Computed values

| Compound | Symmetry | lab value | Theory | Result |
|---|---|---|---|---|
| orthorhombic DyNiGa | Pnma | - | PBE | ρ 8.94 g/cc; formation energy with respect to competing phases -37 meV per atom; DOS(E_F) 0.64 per eV per atom |
| orthorhombic RbCrHfF₇ | Amm2 | - | r2SCAN+U | magnetization M 0.00 Bohr magnetons per atom |
| tetragonal Cs₂MgH₄ | I4/mmm | - | r²SCAN | heat of formation -0.32 eV/atom |
| orthorhombic LiCuBeS₂ | Fdd2 | - | r2SCANh | calculated E_g^dir 2.93 eV; ρ 3.12 g/cc; formation energy with respect to competing phases 123 meV per atom |
| orthorhombic PbOs₂O₆ | Pnma | - | r²SCAN | heat of formation -1.19 eV/atom |
| Sr2ZrGeO6 | P4/mbm | - | r²SCAN | calculated energy band gap 2.92 eV |
| BaHAt | Pnma | - | r2SCAN+rVV10 | magnetization M 0.00 Bohr magnetons per atom |
| tetragonal Zr₂Rh₂In | P4/mbm | - | r²SCAN | ρ 8.95 g/cc; formation energy with respect to competing phases 7 meV per atom; E_coh per atom 5.72 eV/atom; DOS(E_F) 0.59 per eV per atom |
| cubic Hf₂FePt | Fm3̄m | - | r²SCAN | heat of formation -0.59 eV/atom |
| orthorhombic RbNaSe | Pnma | - | PBE | heat of formation -1.08 eV/atom |
| tetragonal VMoO₅ | P4/nmm | VMoO5 (P4/n): ordered moment 0.41 μB (for V, 2 K, neutron powder diffraction) | HSE06 | largest local moment 0.66 μ_B; saturation magnetization 0.00 T |
| X2-Lu₂SiO₅ | C2/c | - | r²SCAN | magnetization M 0.00 Bohr magnetons per atom |